With HSE06 hybrid DFT, we obtain for RuTa<sub>2</sub>Si<sub>2</sub> (C2/m) (remark: doubtful: it includes the strain energy of another functional's geometry) an enthalpy of formation of -0.69 eV atom⁻¹. Calculations on the (001) surface of V3SiC (Pnma) (11.1 Å film) with rev-vdW-DF2 (remark: doubtful: it includes the strain energy of another functional's geometry) yield a surface energy γ of 2.99 J/m^2. With HSE03, we obtain for the neutral oxygen interstitial (O<sub>i</sub>) in AlPt<sub>3</sub>Sc<sub>2</sub> (R-3m) (simulation box of 24 atoms) a density of states N(E) averaged over approximately E<sub>F</sub> ± 0.4 eV of 0.355 states/eV per atom. Calculations on an antimony dopant on a silicon site (SbSi) in NiIrSi (F-43m) (1-in-8 replacement) with DFT (PBEsol) yield a substitution energy of 2.36 eV. With HSE06 hybrid DFT, we obtain for a cadmium dopant on a zinc site (CdZn) (site 1 of 2) in Zn<sub>3</sub>Mg<sub>5</sub>O<sub>8</sub> (R-3m) (11.1% Cd-doped) an a of 3.005 angstrom, a c-axis lattice parameter of 58.99 angstrom, an average bond length at the dopant site (6 nearest neighbors) of 2.254 angstrom and a volume change per atom of 1.544 %. With HSE06 hybrid DFT, we obtain for a neutral gallium antisite on the zirconium site (GaZr) in AlGaPt<sub>2</sub>Zr<sub>2</sub> (P-6m2) (36-atom cell, μ<sub>i</sub> = μ<sub>i</sub>(pure element)) (remark: doubtful: it includes the strain energy of another functional's geometry) a defect formation energy of 1.40 eV. Calculations on a silver dopant on a thallium site (AgTl) in TlHf<sub>2</sub>C MAX phase (1-in-8 replacement) with r2SCAN meta-GGA yield a density of states N(E) averaged over approximately E<sub>F</sub> ± 0.4 eV of 0.345 states/eV per atom. Calculations on V substituting for Cr in Cr2Ag2SbS6 (C2/m) (1 in 6) with r2SCAN meta-GGA yield an a of 6.329 angstrom, a b lattice parameter of 10.83 angstrom, a c-axis lattice parameter of 7.505 angstrom, an average bond length at the dopant site (6 nearest neighbors) of 2.433 angstrom and a volume change per atom of -0.090 %. With r2SCAN+SOC, we obtain for In4GeS3 (I4/mmm) (remark: doubtful) a density of states N(E) averaged over approximately E<sub>F</sub> ± 0.4 eV of 0.242 states/eV per atom. With rMS-RPBEl, we obtain for the (110) surface of FeRh2In (Fm-3m) (8.7 Å film) (remark: doubtful: it includes the strain energy of another functional's geometry) a surface energy γ of 1.57 J/m^2. With HSE06 hybrid DFT, we obtain for Sc<sub>6</sub>As<sub>4</sub>TeS (C2/m) a v<sub>L</sub> (polycrystal) of 5.929 km/s, a S-wave velocity of the polycrystalline material of 3.547 km/s and a Debye temperature (elastic) of 425.9 K. With PET-MAD-S 1.6 (machine-learned potential), we obtain for ZnSr<sub>2</sub>Sb<sub>2</sub>(100) (Cmc2<sub>1</sub>) (slab thickness = 9.2 Å) a surface energy γ of 0.80 J/m^2. Calculations on Ir<sub>6</sub>Ta<sub>7</sub> (R-3m) with PET-OMat-S (machine-learned potential) yield a Voigt–Reuss–Hill shear modulus of 123.0 GPa, a Hill Young's modulus E<sub>H</sub> of 318.9 GPa, a single-crystal elastic constant C11 of 460.1 GPa, a single-crystal elastic constant C12 of 169.6 GPa, a single-crystal elastic constant C13 of 152.5 GPa and a single-crystal elastic constant C33 of 481.1 GPa. Calculations on Ga<sub>5</sub>P<sub>2</sub>Sb<sub>3</sub>(100) (Imm2) (slab thickness = 4.1 Å) with r2SCAN meta-GGA yield a computed E<sub>g</sub> of 1.60 eV. In the lab, GaP0.40Sb0.60 (alloy, zinc blende, F-43m) shows a band gap of 1.04 eV (film, 300 K, spectroscopic ellipsometry). With vdW-DF-C09, we obtain for a tantalum dopant on a nickel site (TaNi) in trinickel carbide (Ni<sub>3</sub>C) (R-3c) (16.7% Ta-doped) (remark: doubtful: the average over energy may be far from the value at the Fermi level itself, and can even change the other way) a density of states N(E) averaged over approximately E<sub>F</sub> ± 0.4 eV of 0.579 states/eV per atom. With TM, we obtain for a sodium dopant on a zirconium site (NaZr) (7-fold site) in Pb<sub>3</sub>InZr<sub>5</sub> (P6<sub>3</sub>/mcm) (1-in-20 replacement) a density of states N(E) averaged over approximately E<sub>F</sub> ± 0.4 eV of 0.723 states/eV per atom. With DFT (PBEsol), we obtain for GaNiCoTi(110) (F-43m) (slab thickness = 4.1 Å) a total magnetic moment per atom of 0.00 μB per atom. With optPBE-vdW, we obtain for AlAuS<sub>2</sub>(110) (P2/c) (slab thickness = 12.6 Å) an electron affinity of 5.05 eV. With rVV10+SOC, we obtain for chromium selenide bromide (CrSeBr) (P3m1) a largest local magnetic moment (spin contribution) of 3.013 μB and a largest magnitude of the atomic orbital moment μ<sub>L</sub> of 0.003 μB. Calculations on TlKO<sub>2</sub>(11-20) (R-3m) (slab thickness = 3.4 Å) with HSE06 hybrid DFT yield a surface energy γ of 0.41 J/m^2. With r2SCAN meta-GGA, we obtain for Pt<sub>2</sub>HfMgSr (I-4m2) an enthalpy of formation of -0.89 eV atom⁻¹. Calculations on the neutral oxygen vacancy (VO) (site 2 of 4) in Nb<sub>3</sub>Ba<sub>4</sub>O<sub>10</sub> (I4/mmm) (34-atom cell, μ<sub>i</sub> = μ<sub>i</sub>(pure element)) with r2SCAN meta-GGA yield a defect formation energy of 6.81 eV. With WC, we obtain for La substituting for Ba in BaPdAlSi2 (I-4m2) (1 in 5) (remark: doubtful: it includes the strain energy of another functional's geometry) a substitution energy of -1.15 eV. With r2SCAN meta-GGA, we obtain for Bi<sub>2</sub>In<sub>3</sub>Ca (C2/c) a minimum interatomic distance of 3.101 angstrom.